DFT results

MgNiGe<sub>2</sub>O<sub>6</sub> (#15); HSE06, on the structure from r2SCAN+U; electronic part of the relative permittivity (ε<sub>el</sub>): 3.40
BaSr<sub>2</sub>O<sub>3</sub> (#164); r2SCANh; electronic part of the relative permittivity (ε<sub>el</sub>): 3.53; frequency of the softest optical mode at the Brillouin-zone center: 68 cm⁻¹; highest phonon frequency at Γ with the non-analytical term correction: 456 cm⁻¹
B1 ZnO; B3LYP; electronic part of the relative permittivity (ε<sub>el</sub>): 4.48; frequency of the softest optical mode at the Brillouin-zone center: 199 cm⁻¹; highest phonon frequency at Γ with the non-analytical term correction: 541 cm⁻¹; vs expt.: ZnO (wurtzite, P63mc): electronic permittivity = 3.7 (298 K)
monoclinic LaTaO<sub>4</sub> (#14); HSE06 hybrid DFT; electronic part of the relative permittivity (ε<sub>el</sub>): 4.38; frequency of the softest optical mode at the Brillouin-zone center: 41 cm⁻¹; highest phonon frequency at Γ with the non-analytical term correction: 880 cm⁻¹; vs expt.: electronic permittivity = 4.63 (monoclinic P21/c, ceramic, 300 K, infrared reflectivity fit)
Sr<sub>4</sub>Ti<sub>3</sub>O<sub>10</sub> (#139); r2SCANh; electronic part of the relative permittivity (ε<sub>el</sub>): 4.77; frequency of the softest optical mode at the Brillouin-zone center: 58 cm⁻¹; highest phonon frequency at Γ with the non-analytical term correction: 764 cm⁻¹; vs expt.: electronic permittivity = 4.7 (powder, infrared reflectivity fit)
zinc-blende ZnS (#216); HSEsol; electronic part of the relative permittivity (ε<sub>el</sub>): 5.25; frequency of the softest optical mode at the Brillouin-zone center: 284 cm⁻¹; highest phonon frequency at Γ with the non-analytical term correction: 354 cm⁻¹; vs expt.: electronic permittivity = 5.07 (zincblende)
MnAl<sub>2</sub>O<sub>4</sub> spinel (#227); HSE06, on the structure from r2SCAN+U; electronic part of the relative permittivity (ε<sub>el</sub>): 3.25
MgInCrS<sub>4</sub> (#74); PBEsol+U, on the structure from r2SCAN; electronic part of the relative permittivity (ε<sub>el</sub>): 7.22
AgAlGeO<sub>4</sub> (#161); r2SCAN meta-GGA; electronic part of the relative permittivity (ε<sub>el</sub>): 2.39; frequency of the softest optical mode at the Brillouin-zone center: 32 cm⁻¹; highest phonon frequency at Γ with the non-analytical term correction: 1005 cm⁻¹; mean polar phonon frequency: 190 cm⁻¹
K2SrP4O12 (I-4); PBE0; electronic part of the relative permittivity (ε<sub>el</sub>): 2.25; frequency of the softest optical mode at the Brillouin-zone center: 59 cm⁻¹; highest phonon frequency at Γ with the non-analytical term correction: 1347 cm⁻¹
Zn<sub>2</sub>SiO<sub>4</sub> (#122); r2SCAN meta-GGA; electronic part of the relative permittivity (ε<sub>el</sub>): 3.22; frequency of the softest optical mode at the Brillouin-zone center: 105 cm⁻¹; highest phonon frequency at Γ with the non-analytical term correction: 990 cm⁻¹
Ga<sub>4</sub>GeSb<sub>2</sub>Te (#121); r2SCAN meta-GGA; electronic part of the relative permittivity (ε<sub>el</sub>): 14.84; frequency of the softest optical mode at the Brillouin-zone center: 60 cm⁻¹; highest phonon frequency at Γ with the non-analytical term correction: 274 cm⁻¹; inverse effective dielectric constant (1/ε<sub>∞</sub> − 1/ε_0): 0.00804
Pb<sub>2</sub>Ti<sub>3</sub>O<sub>8</sub> (#11); r2SCANh; electronic part of the relative permittivity (ε<sub>el</sub>): 4.88; frequency of the softest optical mode at the Brillouin-zone center: 21 cm⁻¹; highest phonon frequency at Γ with the non-analytical term correction: 976 cm⁻¹
CdZnTe<sub>2</sub> (#122); r2SCAN meta-GGA; electronic part of the relative permittivity (ε<sub>el</sub>): 7.70
BaSi<sub>4</sub>O<sub>9</sub> (#188); r2SCAN meta-GGA; electronic part of the relative permittivity (ε<sub>el</sub>): 2.75; frequency of the softest optical mode at the Brillouin-zone center: 78 cm⁻¹; highest phonon frequency at Γ with the non-analytical term correction: 1176 cm⁻¹
Ba<sub>3</sub>GaN<sub>3</sub> (#176); r2SCAN meta-GGA; electronic part of the relative permittivity (ε<sub>el</sub>): 6.81; frequency of the softest optical mode at the Brillouin-zone center: 67 cm⁻¹; highest phonon frequency at Γ with the non-analytical term correction: 583 cm⁻¹; ω<sub>min</sub> of the polar optical modes: 102 cm⁻¹; static birefringence: 0.273